Benchmark for Na5H7Se4O18 (P-1)

Volume: calculated: DFT (r2SCAN) 11.75 Å³/atom; PET-OMat-S+D3(BJ) (machine-learned potential) 11.91 Å³/atom; DFT (PBEsol) 11.9 Å³/atom | experiment: 11.94 Å³/atom (diffraction)